According to HSE06, a (1 1 0) slab of tetragonal Fe₃Co₂Pd in P4/mmm (5.8 Å slab) has a DOS near E_F (about ±0.2 eV) of 0.191 states/eV per atom and a largest on-site spin moment of 3.377 μB.

At the HSE06 level, monoclinic ordered Mg₀.₅Cd₀.₂₅Hg₀.₂₅Se in Cm shows a volume of 27.7 A^3/atom.

According to LDA, the (11-20) surface of MgIn2As2 in P63/mmc (8.1 Å film) has a workfunction of 4.34 eV.

According to HISS, the (110) surface of GeO2 in C2/m (11.3 Å film) has a theoretical electronic band gap of 4.54 eV. In the lab, bulk GeO2 (rutile, P42/mnm) shows a band gap of 4.68 eV (10 K, optical absorption).

At the PET-OMat-S (machine-learned potential) level, tetragonal NiCu in I4₁/amd shows a volume of 11.2 A^3/atom.

According to PBEsol, Ti5NbTa2C6 in Amm2 has a volume of 11.5 A^3/atom.

According to PBEsol, Ti2NbP in Cmcm has a volume of 15.2 A^3/atom.

According to HSE06, a (0 0 1) slab of cubic CoSe₂ in Fd3̄m (11.9 Å slab) has a theoretical electronic band gap of 0.00 eV. In the lab, bulk CoSe2 (phase not stated) shows a band gap of 0 eV (a metal, no gap).